Q: What does HISS give for the (10-11) surface of CdCo2F6 in P-31m (13.2 Å film)?
A: The net magnetization is 0.67 μB/atom.

Q: What does HISS give for a (100) slab of CdHg2Te3 in I-4m2 (9.2 Å thick)?
A: The calculated direct gap E_g,dir is 1.722 eV.

Q: What does HSE06 give for substitutional Ga on the Al site (site 1 of 2) in Co2NiCuAl4 in Amm2 (sublattice concentration 1/16)?
A: The mean density of states in a window of roughly ±0.4 eV centred on E_F is 0.254 states/eV per atom.

Task: estimate the SOGGA11 result for substitutional Cd on the Zr site (15-fold site) in Mn5Si3-type Zr5Si3 in P6_3/mcm (sublattice concentration 1/20).
Answer: mean density of states in a window of roughly ±0.4 eV centred on E_F 0.545 states/eV per atom

Task: estimate the r2SCAN result for the (010) surface of Lu2Si2O7 in P21/c (10.6 Å film).
Answer: E_vac − E_CBM 2.36 eV

Task: estimate the HSE06 result for a (10-10) film of YNb2B6 (about 14 Å thick ({11-20} on the underlying hexagonal axes), with V for the outermost Nb).
Answer: electron work function 5.64 eV

Measurements on HoAu2In (Fm-3m) find a volume of 20.27 Å³/atom (diffraction).
Q: What does MACE-MPA-0 (machine-learned potential) give for Heusler HoAu2In?
A: The volume per atom is 21.3 A^3/atom.

Task: estimate the r2SCAN result for substitutional Se on the Bi site in CsNaTlBi in R3m (sublattice concentration 1/8).
Answer: substitution energy E_sub -1.55 eV

Q: What does HSE06 give for substitutional Si on the Ge site in BeGeSb2 in I-42d (sublattice concentration 1/10)?
A: The calculated largest energy gap near the Fermi level is 0.538 eV and the calculated energy gap between occupied and unoccupied states is 0.538 eV.

Q: What does LDA give for IrSn2Pb2 in Pnc2?
A: The calculated energy band gap is 0.00 eV.

Task: estimate the PET-OMat-S (machine-learned potential) result for Ti2NbAl5 in I4/mmm.
Answer: B_0 118 GPa

Task: estimate the PBEsol result for HfNb2Si2 in P4/mbm.
Answer: B_0 190 GPa

Q: What does MACE-MPA-0 (machine-learned potential) give for Ba2SiSe3S in P2_1?
A: The B_0 is 27 GPa.

Q: What does PBEsol give for a (110) slab of Zr2Ti2VN5 in I4mm (8.7 Å thick)?
A: The mean density of states in a window of roughly ±0.2 eV centred on E_F is 0.489 states/eV per atom.

Q: What does r2SCAN+rVV10 give for Si substituting for Ge (7-fold site) in Y2PtAl6Ge4 in R-3m (1 in 16) (remark: doubtful: it includes the strain energy of another functional's geometry)?
A: The substitution energy E_sub is 0.27 eV.

Q: What does PBEsol give for Co2GaAl in Fm-3m?
A: The unit cell dimension a is 5.660 Å, the crystallographic density D_x is 7.861 g cm⁻³, the mean nearest-neighbour (NN) spacing is 2.451 Å and the shortest interatomic distance is 2.451 Å.

Q: What does TM give for substitutional Bi on the Ir site in post-perovskite CaIrO3 (sublattice concentration 1/6)?
A: The mean density of states in a window of roughly ±0.4 eV centred on E_F is 0.451 states/eV per atom.

Q: What does LDA give for substitutional Ba on the Y site in YGaAl6N8 in P-42m (sublattice concentration 1/4)?
A: The net μ_spin per cell is 1.001 Bohr magnetons and the maximum local spin moment is 0.119 Bohr magnetons.

Q: What does PET-OMAD-S (machine-learned potential) give for Ga2VPO8 in P-4?
A: The volume per atom is 16.8 A^3/atom.

Task: estimate the r2SCAN result for Cu8Al3 in C2/m.
Answer: unit cell dimension a 8.253 Å, b-axis lattice constant 3.560 Å, c 9.394 Å and β (conventional cell) 104.8 degrees

Q: What does HSE06 give for the neutral P vacancy (site 8 of 8) in Ta3W2Mo3P8 in Pm (32-atom simulation cell)?
A: The mean density of states in a window of roughly ±0.4 eV centred on E_F is 0.365 states/eV per atom.

Q: What does r2SCAN+SOC give for the (010) surface of Hf2ZrRhAu2Al3 in Amm2 (17.4 Å film) (remark: doubtful: it includes the strain energy of another functional's geometry)?
A: The γ_surf is 2.07 J/m2.

Q: What does PBEsol give for Hf4Mn in I4/m?
A: The mean density of states in a window of roughly ±0.4 eV centred on E_F is 1.036 states/eV per atom.

Q: What does r2SCAN give for the neutral Ti self-interstitial in Ti4Zr2C5 in R-3m (33-atom simulation cell)?
A: The largest displacement of a host atom is 0.284 Å.

Task: estimate the HSE06 result for a neutral Ca vacancy (11-fold site) in Ca9In4N in P-1 (28-atom cell).
Answer: mean density of states in a window of roughly ±0.4 eV centred on E_F 0.472 states/eV per atom

Task: estimate the SCAN+rVV10 result for ScMnCo2C in P4/mmm.
Answer: net magnetization 0.55 μB/atom

Task: estimate the vdW-DF3-opt1 result for RhAu8 in I4/mmm.
Answer: calculated energy band gap 0.00 eV

Task: estimate the PBEsol result for Ti2N2S in Cmc21.
Answer: volume per atom 17.7 A^3/atom

Q: What does r2SCAN give for the neutral Sc self-interstitial in Sc2Ga2GeO8 in C2/m (26-atom simulation cell)?
A: The largest displacement of a host atom is 1.754 Å.

Q: What does r2SCAN give for Cu2CdSiS2Se2 in P1?
A: The calculated energy band gap is 1.08 eV.

Q: What does r2SCAN give for the neutral Mo vacancy in MoGeO4 in I4_1md (24-atom simulation cell)?
A: The mean density of states in a window of roughly ±0.4 eV centred on E_F is 0.061 states/eV per atom, the spin polarisation of the electronic states near the Fermi level is 45.23 %, the net μ_spin per cell is 2 Bohr magnetons and the maximum local spin moment is 0.617 Bohr magnetons.

Task: estimate the HSE06 result for substitutional N on the O site (site 1 of 4) in BaCaSn2O6 in Pmn2_1 (sublattice concentration 1/24).
Answer: calculated energy gap between occupied and unoccupied states 2.529 eV, net μ_spin per cell 1 Bohr magnetons and maximum local spin moment 0.744 Bohr magnetons